Calculated properties

When Ga0.25Al0.75As (alloy, F-43m) is measured, the band gap is 2.0 eV (300 K, indirect, Schottky barrier photoresponse). At the PBEsol level, GaAl₃As₄ (Pm, No. 6) shows a theoretical bandgap energy of 1.06 eV.
At the PET-OMAD-S (machine-learned potential) level, ScGa₂AlN₄ (P3m1, No. 156) shows a volume per atom of 11.8 Å3/atom.
At the rev-vdW-DF2 level, GeSi₃O₈ (C2, No. 5) (ε_biax = +2% in the (001) plane, all other strains zero) shows an effective mass of electrons of 0.58 m₀.
At the PBEsol level, AlGaZnO₄ (R3m, No. 160) (remark: doubtful) shows a direction-averaged hole mass m_h (harmonic mean) of 1.189 m₀.
At the PW91 level, BaZnOSe (Pm, No. 6) ((001) biaxial strain, ε = +3%) shows a direction-averaged hole mass m_h (harmonic mean) of 0.747 m₀.
According to PET-OMAD-S (machine-learned potential), LiAuTe (Fddd, No. 70) has an isotropic shear modulus μ (Hill approximation) of 5.66 GPa and a VRH Young's modulus of 15.83 GPa.
At the LDA level, hexagonal MnPtGa (P63/mmc) (spins alternating (10-10) planes) (remark: doubtful: it includes the strain energy of another functional's geometry) shows an energy difference ΔE with respect to the ferromagnetically initialised state of 52.97 meV per Mn atom.
At the PBE level, La₇Pt₃ (P6₃mc, No. 186) shows a theoretical bandgap energy of 0.00 eV.
At the PBE level, Sn₂Si₅Ge (P3m1, No. 156) (under uniaxial strain of +0.5% in the [112̄0] direction) shows a theoretical bandgap energy of 0.00 eV.
At the MACE-MPA-0 (machine-learned potential) level, HfTiVN₃ (I4mm, No. 107) shows an isotropic shear modulus μ (Hill approximation) of 122.5 GPa, a VRH Young's modulus of 316.6 GPa, an elastic constant C11 of 453.9 GPa, an elastic constant C12 of 198.3 GPa, an elastic constant C13 of 152.4 GPa and an elastic constant C33 of 389.1 GPa.
According to PBEsol, K₂SeBr₆ (Fm3̄m, No. 225) ((001) biaxial strain, ε = +0.5%) has an effective mass of electrons of 0.31 m₀.
Experiment gives LiZnN (F-43m) a band gap of 1.91 eV (at an unstated temperature). At the SCAN level, half-Heusler LiZnN shows a theoretical bandgap energy of 0.87 eV.
Experimentally, Nb3Ga (Pm-3n) has a band gap of 0 eV (a metal, no gap). According to BLYP, A15 Nb₃Ga (Pm3̄n, No. 223) has a theoretical bandgap energy of 0.00 eV.
According to HSE06, CsLaSn2O6 (I-42m) has a theoretical smallest valence-to-conduction band gap at the same k-point of 2.510 eV.
According to MACE-MPA-0 (machine-learned potential), MgZn₄O₅ (R3̄m, No. 166) has an elastic constant C44 of 58.95 GPa, a Poisson's ratio from the Hill-averaged bulk and shear moduli of 0.323, a longitudinal wave speed c_L in a polycrystal of 6.656 km s⁻¹, a transverse acoustic velocity v_T in polycrystalline form of 3.402 km s⁻¹ and a Debye temperature from elastic constants of 525.3 K.
At the PET-MAD-S 1.6 (machine-learned potential) level, AuCu3-type LaSn₃ (ε = +2.25% along [001], all other strain components zero) shows a minimum optical phonon frequency ω_min at the Γ point (imaginary modes negative) of 33.61 1/cm.